Calculated properties

| Formula | Symmetry | Case | Theory | Remark | Result | lab value |
|---|---|---|---|---|---|---|
| CdZrN2 | R-3m | neutral Cd-on-Zr antisite, 28-atom cell | PBE | - | calculated maximum bandgap in the neighbourhood of the Fermi energy 1.923 eV; calculated energy gap between occupied and unoccupied states 0.000 eV | - |
| Ga₃O₆Sc | R3 | - | SevenNet-0 (machine-learned potential) | - | elastic stiffness c44 63.97 GPa; ω_max(Γ) of the simulation cell 639.5 1/cm; Poisson's ratio νH in the Hill approximation 0.331; speed of sound (longitudinal, polycrystalline) 7.210 km s⁻¹; polycrystalline transverse sound velocity 3.622 km s⁻¹; elastic Debye temperature θD 551.9 K | - |
| Al₂InS₆Sc | R3 | - | TPSS | - | calculated maximum bandgap in the neighbourhood of the Fermi energy 2.107 eV; calculated energy gap between occupied and unoccupied states 2.107 eV | - |
| tolbachite (copper(II) chloride) | - | freestanding sheet, 1L | MACE-MPA-0+D3(BJ) (machine-learned potential) | - | cleavage energy Ecl 0.2 J/m² | - |
| Al₂AsP(11-20) | R3m | 5.9 Å thick film | r2SCAN | - | surface energy γ 1.0 J/m² | - |
| O₃SSc₄Se₂(100) | C2 | 8.8 Å thick film | PBE | doubtful: the cells may differ in a second way, such as a distortion that only some of them made, so their differences needn't come from the stated change | CBM depth below vacuum 4.4 eV | - |
| 1T-SnSe2 | P-3m1 | sheet, 1 layer | PBE+D3(BJ) | - | mean nearest-neighbour (NN) spacing 2.726 Å; thickness t measured between outermost atomic centres 3.204 Å; lattice parameter a 3.821 Å | - |
| BiInNiZn(11-20) | P3m1 | 4.3 Å thick film | AM05 | doubtful: it includes the strain energy of another functional's geometry | surface energy γ 0.9 J/m² | - |
| NiSi₂Zr | Pmn2₁ | - | PBE | - | enthalpy of formation -0.6 eV/atom | - |
| HfCoNiSi2 | P4/nmm | - | PET-OMat-S (machine-learned potential) | - | bulk modulus K 180 GPa | - |
| selenium | Pbam | - | r2SCAN+D4 | - | mean density of states in a window of roughly ±0.2 eV centred on EF 0.474 states/eV per atom | - |
| GeO₄Si(100) | P2₁ | 4.3 Å thick film | HSE06@PBE | - | calculated band-gap energy 6.3 eV | - |
| MgZn | P6₃/mmc | neutral Zn-on-Mg antisite (Zn_Mg) (6-fold site), supercell size: 36 atoms, chemical potential limit: Zn-rich | PBEsol | - | energy of formation -0.5 eV | - |
| LiNbO3-type magnesium titanate | - | - | PBEsol | - | harmonic mean of the directional hole effective masses 1.811 mₑ; isotropic shear modulus μ (Hill approximation) 84.87 GPa; E_VRH 218.8 GPa; elastic stiffness c11 321.2 GPa; elastic stiffness c12 130.2 GPa; elastic stiffness c13 99.70 GPa | - |
| delta-AuSn | P6₃/mmc | Cu substituting for Au (Cu_Au), 25% Cu doping | r2SCAN | - | mean density of states in a window of roughly ±0.4 eV centred on EF 0.331 states/eV per atom | - |
| CrSi₆Ti₂(001) | C222 | 12.9 Å thick film | PET-OMat-S (machine-learned potential) | - | surface energy γ 1.7 J/m² | - |
| Bi₂Cu | I4/mcm | - | PBEsol | - | bulk modulus K 75 GPa | - |
| AsClFe₂ | P4mm | freestanding sheet, 2-layer-thick film | PBE+D3(BJ) | doubtful | workfunction 5.2 eV | - |
| Li2TaNbO6 | R3 | - | PET-MAD-S 1.6+D3(BJ) (machine-learned potential) | - | V/N 10 A^3/atom | - |
| Ba₂Bi₂Mn₂O | P6₃/mmc | Ga substituting for Mn (Ga_Mn), 8.33% Ga doping | PBEsol | not the ground state | lattice parameter a 4.737 Å; c 19.82 Å; mean distance between the dopant and the closest atom 1.987 Å; volumetric strain based on volume per atom -0.078 % | - |
| CrMnNb₂P₂ | Pmn2₁ | - | AM05 | - | mean density of states in a window of roughly ±0.4 eV centred on EF 0.759 states/eV per atom; spin polarization near the Fermi level -15.89 %; maximum site-projected spin moment 1.449 μ_B | - |
| GePtS₂Se₂ | - | freestanding sheet | PBEsol | - | lattice parameter a 3.539 Å; lattice parameter b 6.137 Å; thickness t measured between outermost atomic centres 2.841 Å | - |
| 1T-HfSe2 | P-3m1 | sheet, 4 layers | PBE+D3(BJ) | - | calculated minimum vertical band gap 1.379 eV | bulk HfSe2 (1T, P-3m1): smallest direct gap = 2.02 eV (reflectivity) |
| rock-salt TiN | Fm-3m | (001) surface, 6.3 Å film | PBEsol | - | surface energy γ 1.5 J/m² | - |
| AgAl₃Cu₄Pt₂ | Cm | - | r2SCAN | doubtful: it includes the strain energy of another functional's geometry | enthalpy of formation -0.4 eV/atom | - |
| CGeSi(11-20) | P3m1 | 10.0 Å thick film | PBE | - | E_vac − E_VBM 4.6 eV | - |
| Al₂BaP₂ | P6₃/mmc | - | MACE-MPA-0 (machine-learned potential) | - | enthalpy of formation -0.7 eV/atom | - |
| O₄SiSn(110) | C222₁ | 15.3 Å thick film | PBEsol | - | calculated minimum vertical band gap 2.754 eV | - |
| As₂S₃Y₄ | P-6m2 | Zr substituting for Y (Zr_Y) (6-fold site), 1 in every 12 substituted | r2SCAN | - | lattice parameter a 8.234 Å; c 3.841 Å; avg. dopant–NN distance (6 neighbors) 2.574 Å; volumetric strain based on volume per atom -2.033 % | - |
| In4PSb3 | P-4m2 | - | PBEsol | - | lattice parameter a 4.503 Å; c 12.70 Å | - |
| CoFe₇ | Im-3m | Ni substituting for Co (Ni_Co), 1 in every 4 substituted | PBEsol | - | mean density of states in a window of roughly ±0.4 eV centred on EF 0.878 states/eV per atom; spin polarization near the Fermi level 10.81 %; net magnetic moment of the simulation cell (spin only) 70.56 μ_B; maximum site-projected spin moment 2.372 μ_B | - |
| Bi₂MnSe₂Te₂ | R-3m | - | PBE+D3(BJ) | - | maximum site-projected spin moment 4.270 μ_B | - |